DFT results

InScN2 (R-3m) (-1% biaxial strain in the (0001) plane) was studied in DFT-HSE06, where its computed smallest direct gap equals 2.645 eV.
BaLiAs (P-6m2) (+2.4% biaxial strain in the (0001) plane) was studied in DFT-r2SCAN, where its computed smallest direct gap equals 0.928 eV.
Within DFT-PBEsol, cubic perovskite caesium cadmium fluoride (Pm-3m) (+1% biaxial strain in the (001) plane) is found to have a computed smallest direct gap of 4.317 eV.
Within GW (G0W0@PBE), ScLaSb2O6 (R3m) is found to have a computed smallest direct gap of 4.939 eV.
Within GW (G0W0@PBE), SnSiS4 (P3m1) is found to have a computed smallest direct gap of 2.217 eV.
NbTaO5 (I4mm) (at 8 GPa) was studied in HSE06@PBE, where its computed smallest direct gap equals 3.326 eV.
Within DFT-PBE, CaTe (P63/mmc) is found to have a computed smallest direct gap of 1.942 eV.
BeGa2O4 (P21/m) (+1.2% biaxial strain in the (001) plane) was studied in PBE+D3(BJ), where its computed smallest direct gap equals 2.676 eV.
GeSn2N4 (Pm) (at 2 GPa) was studied in HSE06+D3(BJ), where its computed smallest direct gap equals 1.818 eV.
Within DFT-HSE06, TaLaBa2O6 (Pmm2) is found to have a computed smallest direct gap of 4.788 eV.
Within DFT (LDA), HfPbO2S (P4/mmm) (at 12 GPa) is found to have a computed smallest direct gap of 1.058 eV.
Experiment gives YNbO4 (C2/c) a band gap of 4.1 eV. yttrium orthoniobate (P2_1) was studied in GW (G0W0@PBE), where its computed smallest direct gap equals 4.229 eV.
Measurements on ZnMgO2 (alloy, P63mc) find a band gap of 4.5 eV (film). Within HSE06@PBE, ZnMgO2 (P3m1) (+3.6% biaxial strain in the (0001) plane) is found to have a computed smallest direct gap of 3.293 eV.
Within HSE06@PBE, cadmium pyrotantalate (Fd-3m) (+3% biaxial strain in the (001) plane) is found to have a computed smallest direct gap of 3.716 eV.
PbSiS4 (I-4) (at 3 GPa) was studied in DFT-PBEsol, where its computed smallest direct gap equals 0.674 eV.
Experiment gives SiC (cubic, F-43m) a smallest direct gap of 6.0 eV (300 K). Within DFT-PBEsol, 4H-carborundum (P6_3mc) is found to have a computed smallest direct gap of 3.235 eV.
VTa3Se10 (Amm2) (at 1.5 GPa) was studied in DFT-r2SCAN, where its computed smallest direct gap equals 0.336 eV.
AlInSb2 (R3m) was studied in DFT-PBEsol (remark: doubtful: the gap is so narrow that the bands may be crossed or inverted), where its computed smallest direct gap equals 0.126 eV.
Experimentally, Al0.5In0.5P (alloy, F-43m) has a smallest direct gap of 2.61 eV (film, 6e+17 carriers per cm³, p-type cladding layer in laser structure, photoreflectance). Within DFT-PBE, CuPt-type AlInP2 (-3.6% biaxial strain in the (0001) plane) is found to have a computed smallest direct gap of 1.466 eV.
SnGeSi14 (P-42m) (+4.5% uniaxial strain along [001], other dimensions held) was studied in HSE06@PBE, where its computed smallest direct gap equals 0.787 eV.
AlGa5P6 (Cm) (+4.5% biaxial strain in the (001) plane, other dimensions held) was studied in HSE06@PBE, where its computed smallest direct gap equals 1.831 eV.
CdPb3SSe3 (R3m) (-2% biaxial strain in the (0001) plane) was studied in DFT-HSE06, where its computed smallest direct gap equals 0.942 eV.
Al3Ga3In2N8 (Cm) (+0.5% uniaxial strain along [001]) was studied in DFT (LDA), where its computed smallest direct gap equals 1.271 eV.
Within HSE06@PBE, GeWO5 (I4mm) (at 2 GPa) is found to have a computed smallest direct gap of 4.123 eV.
Measurements on unstrained CrO3 (Ama2) find a band gap of 2.0 eV. chromic anhydride (Ama2) (+1.6% biaxial strain in the (010) plane) was studied in r²SCANh, where its computed smallest direct gap equals 3.017 eV.
Within DFT-HSE06, Pb2HfTiO6 (P4mm) (started as Cm) is found to have a computed smallest direct gap of 4.075 eV.
TiZrSr2O6 (P4/mmm) (at 5 GPa) was studied in PBE0, where its computed smallest direct gap equals 4.718 eV.
Within AM05, Ta2NbAsO10 (Pm) (at 10 GPa) (remark: doubtful: the gap is so narrow that the bands may be crossed or inverted) is found to have a computed smallest direct gap of 0.632 eV.
Al3YN4 (Pm-3m) was studied in DFT-HSE06, where its computed smallest direct gap equals 2.802 eV.
Within DFT-r2SCAN, ScGaO3 (C2/m) is found to have a computed smallest direct gap of 4.707 eV.
Within GW (G0W0@PBE), MgSrGe (F-43m) (on the lattice of CaMgGe) is found to have a computed smallest direct gap of 1.201 eV.
In experiments on In0.75Ga0.25P (P63mc), the band gap is 1.6 eV (nanostructure, 10 K, photoluminescence assigned to band-to-band emission). GaIn3P4 (P-43m) (+2.4% biaxial strain in the (111) plane, other dimensions held) was studied in HSE06@PBE, where its computed smallest direct gap equals 0.905 eV.